Simulation summary

| compound | space group | system | experiment | functional | remark | result |
|---|---|---|---|---|---|---|
| Fe5Co3PtNi | Amm2 | biaxial ε∥ = -2%, (001) plane | - | PBEsol | - | volume per atom 11.2 Å3/atom |
| Fe8Co5Ni3 | P2/m | ε_biax = +1.6% in the (001) plane, all other strains zero | - | PBE | - | electronic DOS in a window of about ±0.4 eV centered on the Fermi energy 0.963 states/eV per atom; degree of spin polarisation around EF -67.98 %; maximum atom-resolved spin moment 2.790 Bohr magnetons; elastic strain energy 6.769 meV atom⁻¹; average of the two in-plane principal stresses (tension taken as positive) 6.064 GPa |
| matlockite-type BaFI | - | ε_[100] = -0.8%, uniaxial | unstrained BaFI (P4/nmm): volume 28.74 Å³/atom (diffraction) | CHGNet 0.3.0 (machine-learned potential) | - | volume per atom 30.7 Å3/atom |
| BaSrPt2O6 | P-6m2 | at 2.5 GPa | - | LAK | - | computed E_gap 2.15 eV |
| fluorite-type nickel disilicide | - | at 4.5 GPa | - | PBE | without LO-TO splitting | highest phonon wavenumber at q = 0 (without LO–TO splitting) 331 1/cm |
| Cs2CdPbCl6 | Fm-3m | - | - | HSE06 | - | computed E_gap 3.49 eV |
| MoWSb2 | P-3m1 | - | - | r2SCAN | doubtful | density of states at the Fermi level 0.310 states/eV per atom; Fermi-surface average of vF 4.010 10⁵ m/s |
| AgInPCl | P-6m2 | at 2 GPa | - | SCAN | - | volume per atom 24.4 Å3/atom |
| antifluorite disodium selenide | Fm-3m | ε_biax = +2% in the (110) plane, all other strains zero | - | HSE06@PBE | - | computed E_gap 2.80 eV |
| LaSc2S4I | P4/mmm | - | - | PBEsol | - | Debye temperature from elastic constants 224.9 K |
| NbSiC2 | P63mc | - | - | PBE | - | density of states at the Fermi level 0.448 states/eV per atom |
| Sn4S5Se3 | Pm | Pm order with 46% unlike pairs | - | PBE+D3(BJ) | - | volume per atom 23.8 Å3/atom |
| cubic cadmium(II) sulfide | F-43m | ε_[111] = -0.75%, uniaxial | CdS (F-43m): highest zone-centre phonon 246 cm⁻¹ (film, 4.1 nm, 100 K, in situ resonant Raman) | Stillinger-Weber (force field) | without LO-TO splitting | highest phonon wavenumber at q = 0 (without LO–TO splitting) 384 1/cm |
| Cs3As (tricesium arsenide) | Fm-3m | - | - | r2SCAN | - | electron effective mass m* 0.30 m₀ |
| Ta2NbSi6 | C222 | +2.25% shear strain between [100] and [001] | - | PBE | - | computed E_gap 0.00 eV |
| NbCrN2 | P4/mmm | - | - | MACE-MPA-0 (machine-learned potential) | - | C44 22.83 GPa; polycrystalline Poisson's ratio ν (Hill average) 0.386 |
| Ge2SiN4 | I-42d | -1.2% biaxial strain in the (001) plane | - | HSE06@PBE | - | computed minimum vertical band gap 4.210 eV |
| La2YAlO6 | Pm | - | - | B3LYP | - | computed minimum vertical band gap 5.203 eV |
| tetragonal perovskite monostrontium ruthenate | I4/mcm | biaxial ε∥ = +1.5%, (001) plane | unstrained SrRuO3 (Pnma): volume 12.08 Å³/atom (diffraction) | PET-OMat-S (machine-learned potential) | - | volume per atom 12.6 Å3/atom |
| LaLuTa2O8 | C2 | - | - | PBE | - | orientationally averaged effective hole mass (harmonic average) 1.971 m₀ |
| Mg13Tm2Ni4Pb4 | I-42m | - | - | PBE | - | volume per atom 21.9 Å3/atom |
| LiCuIn2 | F-43m | - | - | revPBE | doubtful | Fermi-surface average of vF 10.91 10⁵ m/s |
| GeSiO4 | Cmmm | on the lattice of SnSiO4 | - | PBE0 | - | computed minimum vertical band gap 3.297 eV |
| tetragonal germanium oxide | - | - | band gap 4.68 eV (rutile) | GW (G0W0@PBE) | - | computed minimum vertical band gap 3.644 eV |